DFT results

At the DFT (r2SCAN) level, CsRb2NpO5 (space group Immm) shows a hole effective mass along c of 2.3 mₑ, a hole effective mass along [100] of 3.9 mₑ and a m*h,b of 9.6 mₑ.
At the DFT (r2SCAN) level, Sm3Cu3Sb4 (space group I-43d) shows a ratio of bulk modulus to shear modulus of 1.48, a vl of 4.30 km s⁻¹, a transverse speed of sound of 2.56 km s⁻¹, a Debye velocity of 2.84 km s⁻¹, a T_Debye of 299 K and a minimum phonon thermal conductivity of 0.66 W/(m·K).
According to DFT (r2SCAN), Pt3As2 (space group C2/c) has an ε2 at 3 eV excluding the intraband (Drude) term of 15 and an ε2 at 5 eV excluding the intraband (Drude) term of 9.0.
According to r²SCAN+U+rVV10, rhombohedral CrI3 has an average on-site plus induced spin moment μs per Cr of 3 μB.
At the DFT (r2SCAN) level, FeNi3 (space group P4/mmm) shows an ωp of 6.94 eV, an rms electron group velocity at EF of 3.94 ×10⁵ m/s, a bulk resistivity × electron mean free path of 5.98 ×10⁻¹⁶ Ω m², a min. plasma freq. of 6.25 eV, an ωp,max of 7.25 eV and a ρ × λ (best axis) of 5.10 ×10⁻¹⁶ Ω m².
At the DFT (r2SCAN) level, LaNi3Au2 (space group P6/mmm) shows a total magnetic moment per atom of 0.04 Bohr magnetons per atom.
At the r²SCAN+rVV10 level, C8H24Cl4N2Pb (space group Cmc2_1) shows an atomic volume of 10.7 Å^3/atom. In experiments on it, the volume is 11.22 Å³/atom (293 K, diffraction).
At the DFT (r2SCAN) level, Y2Co3Al14 (space group P6_3/mmc) shows an ε2 at 3 eV excluding the intraband (Drude) term of 20 and an ε2 at 5 eV excluding the intraband (Drude) term of 9.4.
At the DFT (r2SCAN) level, CaLaPdSn2 (space group C2/m) shows an ε2 at 3 eV excluding the intraband (Drude) term of 10 and an ε2 at 5 eV excluding the intraband (Drude) term of 6.9.
According to hybrid DFT (HSE06), Sn3Ge (space group P-4m2) has a computed band gap including spin-orbit coupling of 0.00 eV.
According to DFT (r2SCAN), BaAu6Zn12 (space group R-3m) has a reflectance at 450 nm of 67 %, a reflectance at 550 nm of 68 %, a reflectance at 633 nm of 68 % and a reflectance at 650 nm of 68 %.
According to r²SCAN+U, InCr(BO3)2 (space group R-3) has a saturation magnetization of 0.37 T.